Computed values

Task: estimate the PBEsol result for Pd substituting for Co in CoNiGe2Si2 (space group R3m) (1 in 4).
Answer: lattice constant a 3.921 Å, lattice constant c 19.21 Å, mean distance from the doped site to its 8 nearest neighbours 2.489 Å and change in volume per atom 3.119 %

Q: What does PBEsol give for a neutral Cu-on-Al antisite (next to 6 Cu and 2 Ru) in RuCuAl2 (space group Amm2) (24-atom cell, from the pure elements)?
A: The defect formation energy is 0.88 eV.

Task: estimate the r2SCAN result for the TlCsClI (110) surface (space group #99) (6.8 Å slab).
Answer: ionization potential 5.19 eV

Q: What does PBEsol give for the (010) surface plane of diniobium pentoxide (Nb2O5) (space group #59) (12.9 Å slab)?
A: The surface energy is 0.72 J/m².

Task: estimate the MACE-MPA-0 (machine-learned potential) result for cerium oxytelluride (Ce2O2Te) (space group #139).
Answer: volume 21.0 Å³ per atom
Experimentally, it has a volume of 21.38 Å³/atom (diffraction).

Task: estimate the PBE result for the Ca5Sr (100) surface (space group #12) (9.7 Å slab).
Answer: work function 2.84 eV

Q: What does MACE-MPA-0 (machine-learned potential) give for the neutral O vacancy (next to 1 Cu) in GaInCu2O4 (space group #164) (32-atom supercell, referenced to the pure elements)?
A: The defect formation energy is 4.33 eV.

Q: What does PBE+D3(BJ) give for a 2D form of GaInSe3 (space group #160) (2 layers thick)?
A: The cleavage energy is 0.43 J/m².

Q: What does PBEsol give for GaInPSb (space group #156)?
A: The volume is 26.9 Å³ per atom.

Q: What does LDA give for Al2GaInSb4 (space group #6)?
A: The shear modulus (Hill average) is 29.35 GPa, the Young's modulus (Hill average) is 74.48 GPa, the Poisson's ratio (Hill average) is 0.269, the Vickers hardness (empirical estimate) is 4.432 GPa, the longitudinal speed of sound in a polycrystal is 4.263 km/s and the transverse speed of sound in a polycrystal is 2.398 km/s.

Task: estimate the PET-OMat-S (machine-learned potential) result for Pb2Si3Ge5 (space group #5).
Answer: volume 25.7 Å³ per atom

Task: estimate the PW91 result for the (100) surface of PdNiGe2 (space group Pmn21) (7.1 Å film).
Answer: density of states within about 0.2 eV of the Fermi level 0.471 states/eV per atom